* rhombohedral MgPt2In3 (R3m, No. 160), Cu_Pt (next to 5 In and 3 Mg), on 1 of 8 sublattice sites: GGA-PBE (remark: doubtful) energy of substitution 1.58 eV
* GaSb: HSE computed energy band gap 0.47 eV [lab value: band gap = 0.72 eV (zinc blende, 300 K, optical absorption)]
* orthorhombic MgZnGeO4 (Imma, No. 74): r²SCAN lattice parameter a 5.837 angstrom, b 5.899 angstrom, unit cell dimension c 8.291 angstrom
* orthorhombic Ta2TiC3 (Immm, No. 71), (0 0 1) surface plane, 14.1 Å thick film: GGA-PBE average nearest-neighbour interatomic distance 2.175 angstrom, distance between the top and bottom atomic planes of the slab 12.55 angstrom, minimum nearest-neighbour distance 2.090 angstrom
* rhombohedral RuCoNiPdSi8 (R3m, No. 160): GGA-PBE density of states N(E) averaged over approximately EF ± 0.4 eV 0.294 states/eV per atom
* MgCdZnTe3 (P3m1), Bi substituting for Te (next to 4 Cd), 1 in 18: GGA-PBEsol (remark: doubtful: the moment doesn't fit the electron count, so bands are partly filled on this k-mesh) total magnetization of the cell 0.556 μ_B, max. atomic spin moment ms 0.089 μ_B
* tetragonal Ag2InGaSe4 (I-4, No. 82): revPBE+D3(BJ) maximum zone-centre phonon frequency ω_max of the modelled cell 238.9 cm^-1
* HfMoO5 (Pm): LDA average volume per atom 13.0 Å3/atom